Computed values

Task: estimate the HSE06+D3 result for CdInAlTe4 in I-4, No. 82.
Answer: energy of formation -0.47 eV per atom

Q: What does r2SCAN meta-GGA give for MnPt in P4/mmm, No. 123?
A: The energy of formation is -0.73 eV per atom.

Task: estimate the r2SCAN meta-GGA result for SrMgGa4 in P6/mmm, No. 191.
Answer: energy of formation -0.36 eV per atom

Q: What does r2SCAN+rVV10 give for Sn6SiO8 in P63mc, No. 186?
A: The energy of formation is -1.73 eV per atom.

Q: What does r2SCAN+rVV10 give for Sn2Te3 in C2/m, No. 12?
A: The energy of formation is -0.10 eV per atom.

Q: What does HSE06 hybrid DFT give for ThTa2O7 in C2/m?
A: The energy of formation is -3.28 eV per atom.

Task: estimate the revTPSS result for CaFe2Si2 in I4/mmm, No. 139.
Answer: energy of formation -0.43 eV per atom

Q: What does r2SCAN meta-GGA give for ZrTe4 in P21/m, No. 11?
A: The energy of formation is -0.67 eV per atom.

Task: estimate the r2SCAN meta-GGA result for Re2Tc in R-3m.
Answer: energy of formation 0.01 eV per atom

Task: estimate the r2SCAN+rVV10 result for GdNiSi3 in Cmmm, No. 65.
Answer: energy of formation -0.71 eV per atom

Q: What does r2SCAN meta-GGA give for MgZnO2 in Pmc21?
A: The energy of formation is -2.25 eV per atom.

Task: estimate the r2SCAN+rVV10 result for Tl4SnSe4 in P21/c, No. 14.
Answer: energy of formation -0.49 eV per atom

Task: estimate the r2SCAN meta-GGA result for ordered W0.875Mo0.125 in Im-3m, No. 229.
Answer: energy of formation 0.01 eV per atom

Q: What does r2SCAN+rVV10 give for Y2CuGe4 in Amm2, No. 38?
A: The energy of formation is -0.65 eV per atom.

Task: estimate the DFT-LDA result for HfMoSb4 in Cm.
Answer: energy of formation -0.27 eV per atom

Q: What does HSE06 hybrid DFT give for MgSb4O9 in P2/c, No. 13?
A: The energy of formation is -1.49 eV per atom.

Task: estimate the r2SCAN+rVV10 result for Li5Sr2Al5 in P-6m2, No. 187.
Answer: energy of formation -0.20 eV per atom

Q: What does r2SCAN+rVV10 give for ordered ZrSe0.5S2.5 in Pm, No. 6?
A: The energy of formation is -1.41 eV per atom.

Q: What does r2SCAN meta-GGA give for MoB3 in R-3m?
A: The energy of formation is -0.34 eV per atom.

Task: estimate the vdW-DF-cx result for LiPb3O6 in R3, No. 146.
Answer: energy of formation -1.09 eV per atom

Task: estimate the HSE06 hybrid DFT result for ordered In0.75Al0.25P in P-43m, No. 215.
Answer: energy of formation -0.43 eV per atom

Task: estimate the r2SCAN meta-GGA result for Ba3Ag8 in C2/m, No. 12.
Answer: energy of formation -0.22 eV per atom

Task: estimate the r2SCAN meta-GGA result for PrPt in Cmcm, No. 63.
Answer: energy of formation -1.23 eV per atom
Experimentally, PrPt (Cmcm) has a formation enthalpy of -206.9 kJ/mol (298 K, high temperature calorimetry).

Q: What does r2SCAN meta-GGA give for TiP-type HfP in P63/mmc, No. 194?
A: The energy of formation is -1.44 eV per atom.

Task: estimate the DFT (PBEsol) result for Nd2Rh3Al9 in Cmcm.
Answer: energy of formation -0.81 eV per atom

Q: What does r2SCAN meta-GGA give for BiZnO3 in R3, No. 146?
A: The energy of formation is -1.20 eV per atom.

Task: estimate the HSE06 hybrid DFT result for BaAu2O4 in I41/a.
Answer: energy of formation -1.01 eV per atom

Task: estimate the r2SCAN+U result for O1-NiO2 in P-3m1.
Answer: energy of formation -0.69 eV per atom

Task: estimate the r2SCAN+rVV10 result for Na2SiS3 in Cc, No. 9.
Answer: energy of formation -1.16 eV per atom

Q: What does r2SCAN+rVV10 give for α-Li3AlH6?
A: The energy of formation is -0.35 eV per atom.
Experimentally, it has a formation enthalpy of -298.5 kJ/mol (least negative of the experimental literature values in a review).

Q: What does r2SCAN meta-GGA give for ZnMn2Te4 in Fd-3m, No. 227?
A: The energy of formation is -0.47 eV per atom.

Task: estimate the HSE06 hybrid DFT result for Al4SiC4 in P63mc.
Answer: energy of formation -0.15 eV per atom